1. In6 La1 Rh4 [I-42m]: PET-MAD-S 1.6 (machine-learned potential) C44 36.22 GPa, Poisson's ratio (Voigt–Reuss–Hill average) 0.332, polycrystalline longitudinal sound velocity 4.258 km s⁻¹, aggregate shear-wave velocity VS 2.138 km s⁻¹, Debye temperature from elastic wave velocities 256.2 K
2. RuCo7Si8 [R3]: vdW-DF2 DOS within ~0.4 eV of EF 0.543 states/eV per atom
3. KGeCl3 [P21/m]: hybrid DFT (HSE06) theoretical largest eigenvalue gap in the neighborhood of the Fermi level 4.553 eV, theoretical highest occupied to lowest unoccupied eigenvalue gap 4.553 eV
4. Al1 Cr3 Nb2 [R-3m], cadmium substitutional on aluminum (Cd(Al)), sublattice concentration 1/4: DFT-PBEsol substitution energy 2.32 eV
5. Co1 Ta2 V3 [R-3m], niobium substitutional on vanadium (Nb(V)), sublattice concentration 1/12: MS-B86bl DOS within ~0.4 eV of EF 1.067 states/eV per atom
6. C1 Mo4 N4 Ta1 [P3m1], neutral tantalum-on-molybdenum antisite (Ta(Mo)) (site 1 of 4), simulation box of 40 atoms: DFT (r2SCAN) avg. 1NN radial relaxation around the defect (+ outward, − inward) -0.007 Å, largest host-atom relaxation distance 0.026 Å
7. C1 Ge7 Si4 [Cm], neutral hydrogen at an interstitial site (H(i)), 36-site supercell, all Δμ = 0 relative to the elemental phases: r2SCAN+SOC (remark: doubtful: it includes the strain energy of another functional's geometry) ΔEf -0.64 eV
8. RhAuCu2 [P4/mmm]: DFT-PBEsol Debye temperature from elastic wave velocities 280.1 K
9. beta-indium monoselenide [P63/mmc], zirconium substitutional on indium (Zr(In)), sublattice concentration 1/16: HSE06+D3(BJ) (remark: doubtful: the k-mesh, or the interpolation on it, may be too coarse) theoretical largest eigenvalue gap in the neighborhood of the Fermi level 0.980 eV, total spin magnetic moment of the cell 0.500 μB, maximum local spin moment 0.206 μB; vs expt.: undoped InSe (P63/mmc): band gap 1.27 eV (300 K, optical absorption)
10. Al8 Ni1 [I4/mmm], neutral aluminum monovacancy (V(Al)) (next to 10 Al and 2 Ni), nickel-rich, 27 atoms/cell: vdW-DF-cx (remark: doubtful: it includes the strain energy of another functional's geometry) ΔEf 0.51 eV
11. S1 Sc1 Te1 [Cmcm], iodine substitutional on tellurium (I(Te)), sublattice concentration 1/12: optB88-vdW DOS within ~0.4 eV of EF 0.335 states/eV per atom
12. Rb2NaNiF6 [Fm-3m]: DFT (r2SCAN) maximum local spin moment 2.182 μB
13. Pd1 Sr2(101) surface [I4/mcm], t_film = 12.7 Å: DFT (LDA) (remark: doubtful: it includes the strain energy of another functional's geometry) γ_surf 0.56 J/m^2
14. Ru1 Zr4(100) surface [I4/m], t_film = 11.7 Å: v2-sregTM theoretical energy band gap 0.00 eV
15. Pb1 Te2 Zn1, neutral tellurium monovacancy (V(Te)) (next to 3 Pb) in a sheet, simulation box of 36 atoms: optPBE-vdW (remark: doubtful) ionization energy 5.14 eV
16. In1 Sn1 Zr1(001) surface [Cmcm], t_film = 4.2 Å: DFT (r2SCAN) average nearest-neighbour interatomic distance 2.911 Å, distance between the top and bottom atomic planes of the slab 2.458 Å, minimum distance between any two atoms 2.807 Å
17. Pb4 S1 Se2 Te1 [R3m]: DFT-PBEsol formation energy per atom -0.50 eV/atom
18. CsFeI4 (cesium tetraiodoferrate(III)) [P1]: DFT-PBEsol lattice parameter along the a axis 7.158 Å, cell parameter along the b axis 8.209 Å, cell length c 18.06 Å
19. Sn6Ge3Si [Cm]: DFT (r2SCAN) lattice parameter along the a axis 7.592 Å, cell parameter along the b axis 4.383 Å, cell length c 18.16 Å
20. F8 Ga2 Ti1 [C2/m]: PET-MAD-S 1.6 (machine-learned potential) lowest zone-center optical phonon frequency (negative if imaginary) 35.64 1/cm
21. Ca1 Rh5 Y4 [P4/mmm]: SevenNet-0 (machine-learned potential) bulk modulus B 87 GPa
22. Co3 Fe5 [P4/mmm], gallium substitutional on cobalt (Ga(Co)) (site 1 of 2), sublattice concentration 1/12: PBEsol+DMFT largest persistent d-electron local moment in the paramagnet 2.156 μB, largest unscreened (instantaneous) d-shell local moment 2.529 μB
23. Cd1 Na2 S1 Te1(11-20) surface [P3m1], t_film = 4.6 Å: DFT (LDA) electron affinity χ 2.65 eV
24. A15 V3Ge [Pm-3n]: DFT (LDA) DOS within ~0.4 eV of EF 1.316 states/eV per atom